Crystal; Symmetry; System; Method; Remark; Result; measured
gallium aluminum nitride (Ga2AlN3); C222; -; PBEsol; -; average volume per atom 11.1 A^3/atom; -
Zn3Hg3Se5Te; P3m1; -; MACE-MPA-0 (machine-learned potential); -; "Voigt–Reuss–Hill shear modulus 15.71 GPa; VRH Young's modulus 42.12 GPa; c11 66.44 GPa; c12 31.25 GPa; c13 29.03 GPa; c33 86.77 GPa"; -
AgPd4NiSn2 intermetallic; Amm2; -; MACE-MPA-0 (machine-learned potential); -; average volume per atom 16.4 A^3/atom; -
Li2ZnGeS4; Aem2; -; HSE06; doubtful: it includes the strain energy of another functional's geometry; energy per atom referenced to the I-4 atomic arrangement 10.26 meV/atom; -
wurtzite InN; -; (0001) in-plane biaxial strain of +2.25%; PET-OMat-S (machine-learned potential); without LO-TO splitting; top zone-centre optical mode 520 cm-1; InN (F-43m): highest zone-centre phonon = 457 cm⁻¹ (film, Raman scattering)
IrCu3 intermetallic; C2/m; -; LDA; -; "N(E) within ~0.2 eV of EF 0.676 states/eV per atom; average Fermi velocity 3.807 10⁵ m/s"; -
Cr4Co8Sn3Si; R-3m; -; PBEsol; -; theoretical bandgap energy 0.00 eV; -
Mg2CuAl intermetallic; P63/mmc; -; HSE06; -; N(E) within ~0.2 eV of EF 0.236 states/eV per atom; -
ZnB2GeN4; I-42m; -; HSE06; -; average volume per atom 8.3 A^3/atom; -
yttrium zirconium germanide (YZr2Ge4); Immm; -; HISS+SOC; -; N(E) within ~0.2 eV of EF 0.286 states/eV per atom; -
copper mercury scandium telluride (CuHgScTe3); Cm; -; r2SCAN; -; "mass density 5.993 g/cm3; mean nearest-neighbour (NN) spacing 2.664 angstrom; a 14.80 angstrom; b-axis length 4.501 angstrom; c-axis length 6.371 angstrom; lattice angle β of the conventional cell 115.4 degrees"; -
PbZnSe2; I-42d; -; optPBE-vdW; -; theoretical bandgap energy 1.10 eV; -
vanadium titanium niobium sulfide (VTiNbS6); R3; using the VHfNbS6 cell parameters; PBEsol+DMFT; -; theoretical bandgap energy 0.00 eV; -
W2NbS4Te2; P3m1; -; HSE06+D3(BJ); doubtful: it includes the strain energy of another functional's geometry; enthalpy of formation -0.71 eV atom⁻¹; -
Mg2Pb2SnSe5; I4/mmm; at 2 GPa; r2SCAN; -; ΔV/V0 -3.706 %; -
ZrTeSe; P-3m1; -; r2SCAN+rVV10; -; theoretical bandgap energy 0.00 eV; -